DFT results

Q: What does r2SCAN give for the orthorhombic SrPdCd4 (212) surface in Pmma?
A: The vacuum work function is 3.51 eV.

Task: estimate the r2SCANh result for triclinic Li15CuTa16O48 in P-1.
Answer: E_f -2.82 eV/atom

Q: What does r2SCAN give for monoclinic Sc4HfN5 in C2/m?
A: The E_f is -2.19 eV/atom.

Task: estimate the r2SCAN result for rhombohedral Sr3Sc(BO3)3 in R-3.
Answer: net spin moment 0.00 Bohr magnetons per atom

Task: estimate the r2SCAN result for orthorhombic K2CrO4 in Pnma (no spin).
Answer: atomic volume 16.5 Å^3/atom
Experiment gives K2CrO4 (Pnma) a volume of 16.84 Å³/atom (diffraction).

Q: What does HSE06 give for monoclinic Li3TaO4 in P2/c?
A: The theoretical band-gap energy is 6.30 eV.
When Li3TaO4 (alloy, Fm-3m) is measured, the band gap is 4.65 eV.

Task: estimate the r2SCAN+rVV10 result for rhombohedral CrTi3Te8 in R-3m.
Answer: atomic volume 27.9 Å^3/atom

Q: What does r2SCAN give for triclinic AsSe2S in P1?
A: The E_f is -0.06 eV/atom.

Q: What does r2SCAN give for the rhombohedral LuMg2SbO6 (10-14) surface in R3 (remark: may be polar)?
A: The surface energy per unit area is 1.75 J/m2.

Q: What does r2SCAN give for the (10-10) surface of hexagonal Li2O2 in P63/mmc (remark: on (10−10), next to O)?
A: The energy of dissociatively adsorbed CH4 with adjacent fragments, using the r²SCAN functional is -1.08 eV.

Task: estimate the HSE06 result for SrWN3 in P1.
Answer: atomic volume 14.3 Å^3/atom

Task: estimate the r2SCAN result for monoclinic Cu2Ga2SeS3 in C2.
Answer: bulk elastic modulus 81 GPa